First-principles data

According to r2SCAN, HfNi2Ge in P63/mmc has a phonon-induced electrical resistivity parallel to the basal plane at room temperature of 21.55 μΩ-cm, a phonon-limited electrical resistivity ρ_c at room temperature of 86.43 μΩ-cm, an electron-phonon coupling parameter of 0.417 and an electronic MFP λ_e (T = 300 K) of 6.320 nm. According to HSE06, SnSrTe2 in Cm, No. 8 has a computed lowest direct band-gap energy E_dir of 1.095 eV and a reciprocal of the direction-averaged inverse hole effective mass of 0.184 m_0. At the vdW-DF3-opt2 level, Ta3N2 in R-3c shows a formation energy from the elements of -1.1 eV per atom. At the SCAN level, GaTaB in P21/m, No. 11 shows a density of states within about 0.4 eV of the Fermi energy of 0.335 states/eV per atom. At the HSE06 level, Ga8AsN7 in P3m1, No. 156 (remark: doubtful: it includes the strain energy of another functional's geometry) shows an alloy formation enthalpy from the P63mc parent compounds GaN and GaAs of 174.8 meV atom⁻¹. According to r2SCAN, Ga5N3As2 in R3m (+2% biaxial strain in the (10-10) plane, other dimensions held) has a computed E_gap of 0.0 eV. At the PBEsol level, InNi4Sc in F-43m, No. 216 shows an electron-phonon coupling parameter of 0.238 and an electronic MFP λ_e (T = 300 K) of 5.066 nm. According to N12, SnAuHf6 in Pm-3, No. 200 has an average volume per atom of 20 Å^3/atom. At the HSE06 level, half-Heusler CoTiAs in F-43m, No. 216 (under 8 GPa pressure) shows a computed E_gap of 1.8 eV. According to N12, Al6Cu2RhPt3 in I4mm, No. 107 has an average volume per atom of 14 Å^3/atom. According to CAM-B3LYP, Mg2TiO4 in C2/m (on the lattice of Mg2ZrO4) has a computed E_gap of 7.2 eV. According to BLYP, NiRuMo2 in P4/mmm, No. 123 has an average volume per atom of 15 Å^3/atom. According to r2SCAN, V2CGe in P63/mmc (at 9 GPa) has a phonon-induced electrical resistivity parallel to the basal plane at room temperature of 23.88 μΩ-cm, a phonon-limited electrical resistivity ρ_c at room temperature of 22.86 μΩ-cm, an electron-phonon coupling parameter of 0.415 and an electronic MFP λ_e (T = 300 K) of 5.598 nm. In experiments on V2CGe (P63/mmc) at ambient pressure, the resistivity is 21 μΩ cm (295 K). At the PBEsol level, Al2GaSbAs2 in Imm2, No. 44 shows a K_0 of 64 GPa. At the LDA level, SnGe2C in R3m, No. 160 (remark: without LO-TO splitting) shows a highest Γ-point phonon frequency of 612 cm⁻¹. At the PBEsol level, tetragonal strontium tungstate (uniaxial strain ∥ [110]: +0.8%) shows a lowest optical-branch frequency at the BZ center (negative for an imaginary mode) of 69.66 cm⁻¹, a mean electronic dielectric constant ε_∞ of 3.619 and an isotropically averaged refractive index n(λ → ∞) of 1.902. When unstrained SrWO4 (I41/a) is measured, the refractive index is 1.8618 (at 589 nm, in the basal plane). According to PET-MAD-S 1.6 (machine-learned potential), Mg7Se3Te4 in R3m (remark: without LO-TO splitting) has a highest Γ-point phonon frequency of 321 cm⁻¹. At the PBEsol level, ordered Hf1.5Zr0.5NS in P3m1, No. 156 shows a computed E_gap of 0.0 eV. According to rSCAN, InAg4Sr in F-43m, No. 216 has a density of states within about 0.2 eV of the Fermi energy of 0.418 states/eV per atom. At the r2SCAN level, CuGaC4N4 in P-43m (-0.75% uniaxial strain along [111]) shows an average volume per atom of 20 Å^3/atom. According to PBEsol, NbTa3CN3 in Pm, No. 6 has an average volume per atom of 11 Å^3/atom. At the PBEsol level, CaNaP in P4/nmm, No. 129 shows a formation energy from the elements of -0.7 eV per atom. At the PBEsol level, BiCdAg in C2/m, No. 12 shows a K_0 of 60 GPa. According to PBEsol, ordered Mo0.25W0.75O3 in P4, No. 75 (remark: doubtful) has a reciprocal of the direction-averaged inverse hole effective mass of 1.794 m_0.